HSE06@PBE run on InSe [No. 160] finished: computed band gap = 0.89 eV [expt.: band gap = 1.26 eV (300 K, Photoluminescence)]